CoRu (Cmme, #67), constrained to the CoFe lattice
functional: LAK
mean density of states in a window of roughly ±0.2 eV centred on E_F: 0.916 states/eV per atom
mean carrier speed at the Fermi energy: 4.499 10⁵ m/s
spin polarization ratio near the Fermi energy: -16.73 %
highest spin moment of any atom: 2.039 μ_B

Co2Au3In3 (P3m1, #156), +3% strain along [0001], no Poisson relaxation
functional: rVV10
magnetic moment: 0.38 μ_B/atom

sphalerite ZnSe, -4.5% (001) biaxial strain
functional: LDA
average volume per atom: 20.9 Å³/atom
experiment: unstrained ZnSe (F-43m): volume 22.55 Å³/atom (diffraction)

Li2CO3 (C2/m, #12)
functional: PBE
average electron effective mass: 1.68 m0

PtCu2Al3 (P4/mmm)
functional: EAM (force field)
elastic modulus C11: 61.76 GPa
elastic modulus C12: 99.08 GPa
elastic modulus C13: 86.13 GPa
elastic modulus C33: 181.8 GPa
elastic modulus C44: 42.83 GPa

ordered Hg0.5Zn0.5Te (R-3m, #166)
functional: PBEsol
mean density of states in a window of roughly ±0.2 eV centred on E_F: 0.573 states/eV per atom
mean carrier speed at the Fermi energy: 6.625 10⁵ m/s

HfGe3Si2N8 (C2, #5)
functional: PET-MAD-S 1.6 (machine-learned potential)
lowest ω_opt(Γ) (< 0 if imaginary): 104.7 cm-1

ordered ZnSe0.5Te0.5 (P-4m2, #115)
functional: PBEsol
lattice constant a: 4.147 angstrom
c lattice constant: 5.840 angstrom
crystal density: 5.576 g/cm^3
mean nearest-neighbor separation: 2.507 angstrom
closest interatomic contact involving zinc: 2.476 angstrom

GaGeSbTe4 (I-4m2, #119)
functional: SevenNet-0 (machine-learned potential)
heat of formation: -0.08 eV atom⁻¹

MgZn3O4 (Cc)
functional: HSE06@PBE
computed band-gap energy: 3.14 eV
experiment: MgZn3O4 (alloy, P63mc): band gap 3.83 eV (film, optical absorption)

K2Ag2SeTe (P4mm, #99), -1% (001) biaxial strain
functional: PBEsol
ε_zz (z normal to the (001) plane): 0.981 %

In3PAs2 (P3m1), +2% uniaxial strain along [0001], other dimensions held
functional: GFN1-xTB (tight binding)
total energy per atom referenced to zero strain: 3.062 meV/atom
axial stress under uniaxial loading (tensile positive): 1.782 GPa

CdZn6Se3Te4 (R3m, #160)
functional: r²SCAN
heat of formation: -0.64 eV atom⁻¹

Sr3SiS (P3m1, #156), P = 1 GPa
functional: PET-OMAD-S (machine-learned potential)
average volume per atom: 31.4 Å³/atom

zinc blende Si0.5Ge0.5, (110)-plane biaxial strain: +3.6%, cell clamped out of plane
functional: Tersoff (force field)
lowest ω_opt(Γ) (< 0 if imaginary): 398.0 cm-1

K4NaCl5 (C2/m), +2% biaxial strain in the (001) plane, other dimensions held
functional: SevenNet-l3i5+D3(BJ) (machine-learned potential)
total energy per atom referenced to zero strain: 3.255 meV/atom
mean in-plane normal stress in the tension-positive convention: 0.853 GPa

LaCu2In (Fm-3m, #225)
functional: r²SCAN
average volume per atom: 20.1 Å³/atom
experiment: volume 20.14 Å³/atom (diffraction)

Pb4HgSnS6 (P-3m1, #164)
functional: HSE06@PBE
computed lowest direct bandgap: 0.707 eV

LaYF6 (P2/m)
functional: PBE0
computed lowest direct bandgap: 10.06 eV

Pt5ZnAs (P4/mmm, #123)
functional: MACE-MPA-0 (machine-learned potential)
average volume per atom: 15.9 Å³/atom

VOSe (Cmmm)
functional: PBE
magnetic moment: 0.35 μ_B/atom

InGaAlP3 (P3m1), +3% biaxial strain in the (0001) plane
functional: PBEsol
lattice constant a: 4.074 angstrom
c lattice constant: 9.553 angstrom
crystal density: 3.682 g/cm^3
mean nearest-neighbor separation: 2.401 angstrom
shortest center-to-vertex distance in the P coordination polyhedron: 2.351 angstrom
d_max from P to its first coordination shell: 2.553 angstrom

In3Ga4P2As5 (R3m, #160)
functional: r²SCAN
average volume per atom: 24.4 Å³/atom

KScO2 (R-3m), +0.8% biaxial strain in the (0001) plane
functional: PBE
total energy per atom referenced to zero strain: 1.261 meV/atom
mean in-plane normal stress in the tension-positive convention: 2.024 GPa

SrBiO2Cl (Cmcm, #63)
functional: LDA
remark: without LO-TO splitting
ω_max(Γ): 573 cm-1

Na3LiEu2Si8 (Ima2, #46)
functional: PBE+U
magnetic moment: 1.00 μ_B/atom

ordered CdSe0.5Te0.5 (P3m1, #156), +2.4% (0001) biaxial strain
functional: PBE
average volume per atom: 34.0 Å³/atom

Te2SnO6 (P2_1/c, #14)
functional: MACE-MPA-0 (machine-learned potential)
average volume per atom: 18.8 Å³/atom

NbW3 (Pm-3m, #221), constrained to the NbZn3 lattice
functional: PBEsol
orientation-averaged ρλ product: 4.041 10⁻¹⁶ Ω m²

ordered Ga0.5Al0.5N (P3m1, #156), P3m1 atomic arrangement with 50% mixed pairs
functional: PET-OMat-S (machine-learned potential)
average volume per atom: 11.2 Å³/atom

Ir2RhCoAl4 (P4/mmm, #123)
functional: SevenNet-l3i5 (machine-learned potential)
bulk elastic modulus: 200 GPa

CoNiSi2 (P21), -3.6% uniaxial strain along [100]
functional: PET-OMAD-S (machine-learned potential)
total energy per atom referenced to zero strain: 11.44 meV/atom
axial stress under uniaxial loading (tensile positive): -9.876 GPa